formula  space group  system  theory  result  observed
La₂RuPdGe₂ (lanthanum ruthenium palladium germanide)  P4̄m2  (001) face  r2SCAN  surface energy 0.45 J/m2  -
FeCoB  Ima2  -  r2SCAN  net spin moment 1.24 Bohr magnetons per atom  -
BaNi₂₀N₄ (barium nickel nitride)  P4/mmm  -  r2SCAN  formation energy per atom 0.00 eV atom⁻¹  -
WMoS₄ (tungsten molybdenum sulfide)  P6̄m2  -  r2SCAN+rVV10  density 6.24 g/cm3; formation energy ΔEcp relative to the most competing phases 0 meV/atom; cohesive energy of the solid 5.38 eV atom⁻¹  -
Hf9V11Si10  Pmm2  (102) surface  r2SCAN  surface energy 2.62 J/m2  -
ReO2  Pbcn  (110) surface  r2SCAN  surface energy 1.72 J/m2  -
Gd₂LuYSi₂O₁₀  P1̄  site: Gd1  r2SCAN+U, at the excited state's structure  energy depth of the 5d state of trivalent cerium below the conduction-band edge 0.79 eV  -
zircon-type yttrium vanadate  -  -  r2SCAN  formation energy per atom -3.29 eV atom⁻¹  -
SnGe₉ (tin germanide)  I4̄m2  -  r2SCAN+rVV10  K0 69 GPa  -
BaCuAu  P63/mmc  -  r2SCAN  formation energy per atom -0.47 eV atom⁻¹  -
RbYThTiO6  P4/nmm  -  r2SCAN+rVV10  K0 120 GPa  -
ZnGa₂GeN₄  P4̄2m  -  HSE06  calculated minimum direct band gap 2.68 eV  ZnGa2GeN4 (alloy, P63mc): band gap = 3.02 eV
LiInTe₂ (lithium indium ditelluride)  I4̄2d  -  HSE06+D3  calculated minimum direct band gap 2.47 eV; calculated band gap with SOC 2.16 eV; density 5.08 g/cm3; formation energy ΔEcp relative to the most competing phases -23 meV/atom  band gap = 1.46 eV (chalcopyrite), band gap = 1.5 eV (tetragonal, direct), density = 4.87 g/cm³ (tetragonal)
Rh-Sn compound Rh₇Sn  Fm3̄m  -  r2SCAN  net spin moment 0.00 Bohr magnetons per atom  -
CdHfO3  R-3  -  HSE06+D3  calculated minimum direct band gap 4.87 eV; calculated band gap with SOC 4.68 eV; density 8.74 g/cm3; formation energy ΔEcp relative to the most competing phases 33 meV/atom  -
In2BiP  I-42d  (110) surface  r2SCAN+rVV10  surface energy 0.57 J/m2  -
Rb3AsSe4  Pnma  (011) surface  r2SCAN  surface energy 0.20 J/m2  -
Nb₇Zn₂C₆ (niobium zinc carbide)  R3̄m  -  PBEsol  density 7.54 g/cm3; formation energy ΔEcp relative to the most competing phases 81 meV/atom; density of states at the Fermi level 0.38 per eV per atom  -
Ti₄Ge₃Si  P2₁/m  -  r2SCAN  mean energy for a set of vacant lattice sites 1.68 eV  -
Hg₈Cd₁₅SnSe₈S₁₆  P1  (111̄) face  r2SCAN+rVV10  surface energy 0.39 J/m2  -
CuSc₂AsS₂  R3m  -  r2SCAN+rVV10  net spin moment 0.00 Bohr magnetons per atom  -
In₈SeS₅Cl₆  Cm  -  an optimally tuned hybrid (PBE-based, with a spin-orbit correction)  excess of the minimum direct energy gap over Eg as predicted by the optimally tuned hybrid 0.25 eV  -
V₂W₃O₁₄ (vanadium tungsten oxide)  P1  scheme: MBD-FI, parts: layers  HSE06 without dispersion (on r2SCAN+D4's structures)  HSE06 exfoliation energy without dispersion correction 5.0 meV/Å^2  -
CsGaSi₃P₄  P2₁/m  (001) face, atoms: as cut  band alignment in G0W0 (on r2SCAN's bands)  G0W0 ionization potential 1.90 eV; G0W0 electron affinity -0.52 eV  -